Computed values

Fe5Al6 in Immm, -0.5% biaxial strain in the (010) plane by PBEsol => volume 12.6 Å³ per atom
C7H16F3NO3S in P-1, pressurized to 0.5 GPa by HSE06+D3 => volume 9.0 Å³ per atom; vs observed: C7H16F3NO3S (P-1) at ambient pressure: volume 10.01 Å³/atom (173 K, diffraction)